Formula & Symmetry & Case & Functional & Remark & Result & measured \\
\hline
Ag3SbO4 & R3c & - & revTPSS & - & average DOS within approximately ±0.4 eV of the Fermi level 0.403 states/eV per atom & - \\
RbScO2 & P63/mmc & -2% uniaxial strain along [1-100] & DFT-HSE06 & - & computed smallest direct gap 5.505 eV; energy difference ΔE with respect to the unstrained lattice 3.813 meV per atom; stress along the uniaxial loading direction (positive for tension) -4.205 GPa & - \\
monoclinic zirconium aluminum gallium nitride Zr$_{6}$AlGa$_{2}$N$_{3}$ & No. 12 & - & optB86b-vdW & - & average DOS within approximately ±0.4 eV of the Fermi level 0.378 states/eV per atom & - \\
L12 Ru$_{3}$Nb & - & - & optB88-vdW & - & V/N 14.8 Å3/atom & - \\
Co3IrSb4TeSe3 & R3 & - & DFT-PBEsol & - & formation energy from the elements -0.36 eV atom⁻¹ & - \\
monoclinic ordered Sr$_{0.75}$Ca$_{1.25}$As & No. 5 & - & SCAN+rVV10 & - & V/N 29.1 Å3/atom & - \\
Sc4GaC2Sb & P-6m2 & on the lattice of Sc4SnC2Sb & DFT-PBEsol & doubtful: the average over energy may be far from the value at the Fermi level itself, and can even change the other way & average DOS within approximately ±0.2 eV of the Fermi level 0.420 states/eV per atom & - \\
tetragonal HfSiO$_{4}$ & No. 88 & lattice fixed to that of TiSiO$_{4}$ & DFT-r2SCAN & - & ε(0) 13.0 & unstrained HfSiO4 (amorphous): static permittivity = 11 \\
rhombohedral sodium hafnium sulfide NaHfS$_{2}$ & No. 166 & - & DFT-HSE06 & - & Debye temperature from elastic wave velocities 333.1 K & - \\
cubic tin indium oxide Sn$_{3}$InO & No. 221 & (001)-plane biaxial strain: +2% & DFT (LDA) & - & average DOS within approximately ±0.2 eV of the Fermi level 0.395 states/eV per atom; energy difference ΔE with respect to the unstrained lattice 6.450 meV per atom; average in-plane stress (σ$_{xx}$ + σ$_{yy}$)/2 (tensile > 0) 2.370 GPa & - \\
orthorhombic LiAgK$_{2}$TeSe & No. 24 & - & DFT-r2SCAN & - & formation energy from the elements -1.05 eV atom⁻¹ & - \\
orthorhombic intermetallic Sr$_{2}$Zn$_{2}$Al & No. 71 & - & DFT-PBEsol & - & average DOS within approximately ±0.2 eV of the Fermi level 0.594 states/eV per atom; shear modulus (VRH average) 22.54 GPa; E$_{Hill}$ 56.07 GPa; Drude ħω_p (rms average over x, y and z) 4.205 eV; ρ$_{0λ}$ averaged over transport directions 16.12 10⁻¹⁶ Ω m²; isotropic Poisson ratio (VRH) 0.244 & - \\
BiSbSeTe2 & P2/m & - & PET-OMAD-S+D3(BJ) (machine-learned potential) & - & V/N 28.9 Å3/atom & - \\
orthorhombic intermetallic Sr$_{2}$Au & No. 64 & - & DFT (LDA) & - & formation energy from the elements -0.50 eV atom⁻¹ & - \\
wurtzite GaN & P63mc & - & PET-OMat-S (machine-learned potential) & - & V/N 11.8 Å3/atom & volume = 11.52 Å³/atom (diffraction) \\
cubic intermetallic Rh$_{2}$AgSn & No. 225 & - & DFT-r2SCAN & - & average DOS within approximately ±0.2 eV of the Fermi level 0.386 states/eV per atom; avg. Fermi velocity v$_{F}$ 5.387 10⁵ m/s; Drude ħω_p (rms average over x, y and z) 5.045 eV; ρ$_{0λ}$ averaged over transport directions 14.55 10⁻¹⁶ Ω m² & - \\
BaZnGa & C2/m & - & DFT-PBEsol & doubtful & density 6.187 g/cm³ & - \\
hexagonal intermetallic La$_{3}$RhAl$_{3}$Sn$_{2}$ & No. 189 & - & DFT-r2SCAN & - & intrinsic resistivity at 300 K 59.4 μΩ cm & - \\
theta-Al$_{2}$O$_{3}$ & - & - & DFT-HSE06 & - & computed E$_{g}$ 6.57 eV & band gap = 7.4 eV (θ) \\
W5Ti3 & Pm & - & DFT-r2SCAN & - & intrinsic resistivity at 300 K 108.4 μΩ cm & - \\
Fe3Co4Ge & P4/mmm & at 4 GPa & DFT (LDA) & - & average DOS within approximately ±0.2 eV of the Fermi level 0.954 states/eV per atom; DOS spin polarization near E$_{F}$ -60.17 %; largest atomic spin magnetic moment 2.740 μ_B & - \\
Sb4GaPAs4 & R3m & - & DFT-PBEsol & without LO-TO splitting & highest Γ-point phonon frequency 341 1/cm & - \\
trigonal Se & No. 152 & (11$\bar{2}$0)-plane biaxial strain: +1.6% & PBEsol+D3 & doubtful: it relaxed to a cell whose proportions differ from the given one's by over 8% & energy difference ΔE with respect to the unstrained lattice 3.228 meV per atom; average in-plane stress (σ$_{xx}$ + σ$_{yy}$)/2 (tensile > 0) 1.471 GPa & - \\
hexagonal LaGeAl & No. 194 & - & DFT-HSE06 & - & computed E$_{g}$ 0.00 eV & LaGeAl (I41md): band gap = 0 eV (a metal, no gap) \\